First-principles data

Q: What does SCAN give for BaSrCdB2O6 (Cm)?
A: The me* is 0.46 m_e.

Q: What does r²SCAN+D3(BJ)-ATM give for Li3SbTe4 (I-42m, #121)?
A: The calculated electronic band gap is 0.99 eV.

Q: What does GGA-PBEsol give for Sr2CdB2O6 (C2/m, #12)?
A: The static relative permittivity is 13.0.

Task: estimate the r²SCAN result for IrAl3 (Cmcm).
Answer: electron-phonon coupling strength λ 0.233 and electronic mean free path ℓ at room temperature 15.56 nm

Task: estimate the PET-MAD-S 1.6 (machine-learned potential) result for BaCu2Al (R-3m, #166) (+0.75% [0001] uniaxial strain).
Answer: V/N 23.2 Å3/atom

Task: estimate the GGA-PBEsol result for α-beryllium sulfate (external pressure of 4.5 GPa).
Answer: dilatation ΔV/V -11.52 %

Q: What does r²SCAN give for ordered InP0.8Sb0.2 (Cm, #8)?
A: The formation energy from the elements is -0.32 eV atom⁻¹.

Task: estimate the GGA-PBEsol result for ordered Mg0.5Cd0.5SnP2 (I-4, #82).
Answer: me* 0.09 m_e

Task: estimate the OFR2 result for SrRh2B2 (Fddd, #70) (remark: doubtful: it includes the strain energy of another functional's geometry).
Answer: formation energy from the elements -0.62 eV atom⁻¹

Q: What does GGA-PBEsol give for TiMo (Cmmm, #65) (remark: without LO-TO splitting)?
A: The highest Γ-point phonon frequency is 237 cm-1.

Task: estimate the GFN1-xTB (tight binding) result for Ga6P3As2Sb (P-4m2).
Answer: C44 38.35 GPa, ν (Hill average) 0.288, estimated Vickers hardness (empirical correlation) 4.703 GPa, longitudinal wave velocity of the polycrystalline aggregate 4.803 km s⁻¹, vt (polycrystal) 2.623 km s⁻¹ and Debye temperature (elastic) 302.2 K

Q: What does r²SCAN give for ordered NaIn0.5Ga0.5H2 (Amm2, #38) (+0.8% [001] uniaxial strain)?
A: The V/N is 16.2 Å3/atom.

Task: estimate the GGA-PBEsol result for MgCdZnTe2Se (C2, #5).
Answer: softest optical mode frequency at q = 0 (negative if unstable) 37.48 cm-1

Task: estimate the GGA-PBEsol result for BeCdSn2P4 (I-4).
Answer: softest optical mode frequency at q = 0 (negative if unstable) 76.07 cm-1

Q: What does r²SCAN give for rhombohedral perovskite lanthanum aluminate (+0.8% (10-10) biaxial strain)?
A: The energy difference ΔE with respect to the unstrained lattice is 1.064 meV/atom and the average in-plane stress (tensile positive) is 2.749 GPa.

Q: What does WC give for ordered Ge0.5Si0.5O2 (Cmmm, #65)?
A: The calculated direct band gap is 3.151 eV.

Task: estimate the r²SCAN result for TiTaC (P21/m).
Answer: lattice constant a 4.921 Å, lattice constant b 3.068 Å, unit-cell edge length c 5.357 Å, ρ_calc 9.893 g/cm3, mean nearest-neighbour distance 2.143 Å and conventional-cell β 91.53 degrees

Q: What does GGA-PBEsol give for anatase titanium dioxide (I41/amd, #141) (+1.5% [110] uniaxial strain) (remark: without LO-TO splitting)?
A: The highest Γ-point phonon frequency is 614 cm-1.
Experiment gives unstrained TiO2 (anatase, I41/amd) a highest zone-centre phonon of 639 cm⁻¹ (powder, Raman).

Task: estimate the r²SCAN result for Ac2YTl3Te6 (C2/m, #12) (+2% (010) biaxial strain, out-of-plane dimension fixed).
Answer: calculated electronic band gap 1.59 eV

Q: What does DFT-LDA give for Rb2VCl3F (Immm, #71) (+2.4% [001] uniaxial strain, lateral dimensions fixed) (remark: not the ground state)?
A: The calculated electronic band gap is 0.00 eV.

Q: What does r²SCAN give for ordered In0.2Al0.8Sb (Imm2, #44)?
A: The formation energy from the elements is -0.26 eV atom⁻¹.

Q: What does GFN1-xTB (tight binding) give for C (carbon) (Fd-3m, #227) (-1.5% [110] uniaxial strain)?
A: The V/N is 5.5 Å3/atom.
Measurements on unstrained C (Fd-3m) find a volume of 5.67 Å³/atom (293 K, diffraction).

Q: What does r²SCAN give for AgCuZnSiSe4 (I-4, #82) (+1% (100) biaxial strain, out-of-plane dimension fixed) (remark: without LO-TO splitting)?
A: The highest Γ-point phonon frequency is 392 cm-1.

Q: What does PET-OMAD-S (machine-learned potential) give for B7N4P3 (I-4m2)?
A: The formation energy from the elements is -0.58 eV atom⁻¹.

Task: estimate the GGA-PBEsol result for Sc2TiN2 (R-3m) (on the lattice of Sc2ZrN2).
Answer: mean nearest-neighbour distance 2.187 Å and mean distance d_avg of the 6 nearest atoms from the Ti site 2.215 Å

Task: estimate the r²SCAN result for ordered Rb0.5Li0.5Br (Immm, #71).
Answer: me* 0.39 m_e

Q: What does GGA-PBEsol give for Ti3Ir2PdGaAl2 (Amm2)?
A: The formation energy from the elements is -0.81 eV atom⁻¹.

Task: estimate the r²SCAN+rVV10 result for Sc8CoIr (P-1).
Answer: formation energy from the elements -0.29 eV atom⁻¹

Task: estimate the AM05 result for LaCuGa2 (R-3m, #166).
Answer: V/N 20.2 Å3/atom

Q: What does SevenNet-0 (machine-learned potential) give for K2HfCl2I4 (C2/m) (+1.2% uniaxial strain along [001])?
A: The energy difference ΔE with respect to the unstrained lattice is 0.193 meV/atom and the uniaxial stress (+ tensile, − compressive) is 0.130 GPa.

Q: What does r²SCAN give for GeSb (Fm-3m) (on the lattice of AuSb)?
A: The electron-phonon coupling strength λ is 1.037 and the electronic mean free path ℓ at room temperature is 6.554 nm.

Task: estimate the HISS+SOC result for Hf2ZnGa5 (Cmmm, #65).
Answer: mean density of states in a window of roughly ±0.2 eV centred on EF 0.307 states/eV per atom